When P2 Ru2 Y1 (No. 139) is calculated with r2SCAN meta-GGA, the enthalpy of formation is -1.13 eV atom⁻¹.
We ran r2SCAN+rVV10 on the (001) surface plane of Cu1 Rb1 Se4 (No. 19) and found that its VBM depth below vacuum is 4.10 eV.
We ran DFT (PBEsol) on Ge1 Te1 Zr2 (No. 194) and found that its magnetic moment per atom is 0.00 Bohr magnetons per atom.
When F6 Sn1 Zr1 (No. 148) is calculated with r2SCAN meta-GGA, the calculated bandgap energy is 4.71 eV.
We ran DD-r2SCANH with spin-orbit coupling on Ru1 S1 Se1 (No. 198) and found that its calculated bandgap energy is 1.01 eV.
We ran HSE06 hybrid DFT on Pd2S3 (Pmmn) and found that its HSE06 energy gap of a single layer in vacuum is 1.40 eV.
We ran r2SCAN meta-GGA on the (213) surface plane of In1 O4 Pa1 (No. 141) (remark: perhaps lowered by a distortion) and found that its γ_surf is 1.07 J/m^2.
When the (001) surface of Ba2W2N5 (P21/c) is calculated with r2SCAN meta-GGA, the E_vac − EF is 2.76 eV.
In the lab, TiSe2 (P-3m1) shows a volume of 21.80 Å³/atom (diffraction). We ran optB86b-vdW on 1T-titanium diselenide and found that its mean atomic volume is 21.5 A^3/atom.
We ran r2SCAN+U on Al7 Cu4 O16 Tm1 (No. 10) and found that its enthalpy of formation is -2.62 eV atom⁻¹.
When the (10-11) surface plane of P1 Pt1 Sm1 (No. 187) is calculated with RPBE, the RPBE ΔE_ads(*O) is -1.08 eV, the RPBE ΔE_ads(*C) is 2.65 eV and the RPBE adsorption energy of C relative to that of O is 3.723 eV.
When the (21-30) surface plane of C14 zirconium dialuminide is calculated with r2SCAN meta-GGA, the E_vac − EF is 3.98 eV.
We ran r2SCAN meta-GGA on Zr4Co2Cd2In3 (P2/m) and found that its ρ_calc is 7.88 g/cm³, its energy relative to competing phases is 38 meV/atom, its E_coh per atom is 4.09 eV atom⁻¹ and its density of states at the Fermi energy is 0.58 per eV per atom.
When the (001) surface plane of Cu5 Pd5 Sm2 (No. 47) (another cut of the same face) is calculated with r2SCAN meta-GGA, the γ_surf is 1.61 J/m^2.
When the (10-10) surface plane of Al1 N3 Sc4 (No. 194) is calculated with the study of a molecule's splitting in DFT (r2SCAN, on a path from the gas that only a learned potential relaxed) (remark: on (10−10)), the DFT-r2SCAN reaction barrier for H₂ dissociation starting from the free molecule and clean surface is 0 eV.
We ran r2SCAN meta-GGA on Li1 Mo3 O8 (No. 12) and found that its ρ_calc is 4.31 g/cm³, its energy relative to competing phases is 82 meV/atom and its E_coh per atom is 5.52 eV atom⁻¹.
When K1 Na1 O7 S2 (No. 2) is calculated with DD-r2SCANH, the calculated bandgap energy is 10.57 eV.
When a neutral Sb vacancy defect (Vac_Sb) in Sb3 Sc1 Se6 (No. 11) (in the antimony-rich limit) is calculated with r2SCAN+rVV10, the formation energy E_f is 1.08 eV.
When Gd1 H1 I2 (No. 194) is calculated with r2SCAN+rVV10, the shear modulus is 16 GPa and the Young's modulus (Y) is 41 GPa.
We ran r2SCAN0 on Bi11 Cr1 F36 (No. 5) and found that its mean atomic volume is 12.9 A^3/atom.
We ran r2SCAN+rVV10 on Co1 Ga1 La4 (No. 15) and found that its mean atomic volume is 28.2 A^3/atom.
When the (111) surface plane of pyrochlore cadmium pyroniobate is calculated with r2SCAN+rVV10 (remark: may be polar), the γ_surf is 1.95 J/m^2.
We ran r2SCAN meta-GGA on Ba2 Pd7 (No. 166) and found that its mean atomic volume is 20.1 A^3/atom.
We ran r2SCAN meta-GGA on Hf1 Te3 Tl2 (No. 11) and found that its calculated bandgap energy is 0.30 eV.